Computed values

Formula  Symmetry  System  expt.  Method  Remark  Highest optical phonon frequency at Γ [cm^-1]
Ga3SbAs2  I-4m2, no. 119  -  -  GGA-PBEsol  without LO-TO splitting  248
intermetallic Fe2RhPt3Ni2  Cmmm, no. 65  -  -  SevenNet-0 (machine-learned potential)  without LO-TO splitting  223
ordered In0.25Ga0.75S  P3m1, no. 156  on the lattice of InGa3Se4  -  rVV10  without LO-TO splitting  295
galena (PbS)  Fm-3m  -  highest zone-centre phonon = 65.04 cm⁻¹ (300 K, zone-centre TO phonon)  r²SCAN+rVV10  without LO-TO splitting  77